Calculated properties

titanium(III) nitride (space group P6<sub>3</sub>/mmc)
functional: r2SCAN
shear modulus: 195 GPa
Young's modulus: 478 GPa
lab value: TiN (Fm-3m): Young's modulus 450 GPa (298 K); TiN (cubic, Fm-3m): shear modulus 192 GPa

Ag2ScVS4 (space group Pmma)
functional: r2SCAN
theoretical min. direct gap: 0.43 eV

Mg<sub>4</sub>Co<sub>5</sub>Si<sub>3</sub> (space group Amm2)
functional: r2SCAN
formation energy from the elements: -0.2 eV per atom

ZnIn<sub>2</sub>P<sub>2</sub> (space group P-6m2)
functional: r2SCAN+rVV10
formation energy from the elements: -0.1 eV per atom

bismuth trioxide (space group Cmc2<sub>1</sub>)
functional: r2SCAN+rVV10
V/N: 17 Å3/atom
lab value: Bi2O3 (P-421c): volume 16.88 Å³/atom (diffraction)

Sr<sub>2</sub>LaOsO<sub>6</sub> (space group Pc)
functional: r2SCAN
theoretical E<sub>gap</sub>: 1.6 eV

UPdSi (space group Pnma)
functional: PBE
theoretical E<sub>gap</sub>: 0.0 eV

CoNi3Be4 (space group P4/mmm)
functional: r2SCAN
bulk elastic modulus: 204 GPa

K<sub>2</sub>Cr<sub>3</sub>F<sub>9</sub> (space group Cm)
functional: r2SCAN+U
volumetric mass density: 3.37 g/cm3

NaAlSi<sub>2</sub>O<sub>6</sub> jadeite
functional: the RPA on the volume (on PBEsol's orbitals)
V<sub>0</sub> (RPA): 10.16 Å3/atom
lab value: volume 10.02 Å³/atom (73 K, diffraction)

GdMn<sub>3</sub>V<sub>4</sub>O<sub>12</sub> (space group Im-3)
functional: r2SCAN+U
theoretical E<sub>gap</sub>: 0.5 eV

sodium manganate(VII) (space group P3<sub>1</sub>21)
functional: PBE
bulk elastic modulus: 0 GPa

calcite-type zinc(II) carbonate
functional: r2SCAN
V/N: 9 Å3/atom
lab value: volume 9.39 Å³/atom (diffraction)

CsCo<sub>5</sub>S<sub>4</sub> (space group C2/m)
functional: r2SCAN
volumetric mass density: 5.31 g/cm3
formation energy with respect to competing phases: 117 meV/atom
cohesive energy: 4.08 eV per atom
total density of states (TDOS) at E<sub>F</sub>: 0.38 per eV per atom

ScWF<sub>6</sub> (space group P4/m)
functional: r2SCAN
r²SCAN-calculated μ_0M_s: 0.00 T

KCdCrO<sub>3</sub> (space group P3m1)
functional: r2SCAN
remark: the magnetic order is undecided
maximum magnetic moment on an individual atom: 2.53 Bohr magnetons
saturation magnetization: 0.46 T
FM stabilisation energy against the most favourable competing order: 0.0 meV per magnetic atom

Fe<sub>6</sub>NiRh (space group P4/mmm)
functional: r2SCAN
maximum magnetic moment on an individual atom: 3.07 Bohr magnetons
saturation magnetization: 2.27 T
magnitude of the spin polarisation P at the Fermi energy: 46 %
FM stabilisation energy against the most favourable competing order: 145 meV per magnetic atom

PbRu<sub>2</sub>O<sub>6</sub> (space group P-31m)
functional: r2SCAN
formation energy from the elements: -1.2 eV per atom

PtTcF<sub>6</sub> (space group C2/m)
functional: r2SCAN
V/N: 15 Å3/atom

Na<sub>2</sub>NiCl<sub>6</sub> (space group Fm-3m)
functional: r2SCAN+rVV10
net spin moment: 0.0 Bohr magnetons per atom

Th<sub>2</sub>Te<sub>5</sub>Se (space group Pmmn)
functional: r2SCAN
V/N: 37 Å3/atom

SbAsF<sub>8</sub> (space group P2<sub>1</sub>/m)
functional: r2SCAN+D4
volumetric mass density: 4.02 g/cm3

Be<sub>4</sub>Te<sub>3</sub>Se (space group P-4m2)
functional: a Pourbaix diagram (r2SCAN, with tabulated energies of ions and oxides)
peak proportion of atoms other than oxygen and hydrogen passing into solution or the gas phase in the −0.7 to 0.7 V window at pH 7: 50 %
V(O-containing solid products)/V(parent) at maximum ΔG<sub>pbx</sub> over −0.7 to 0.7 V, pH 7: 0.3
max. ΔG<sub>pbx</sub> (pH 7, −0.7 to 0.7 V): 2.20 eV per atom

KLaCuO<sub>2</sub>(CO<sub>3</sub>) (space group P4bm)
functional: r2SCAN
volumetric mass density: 4.72 g/cm3
formation energy with respect to competing phases: 33 meV/atom
cohesive energy: 5.52 eV per atom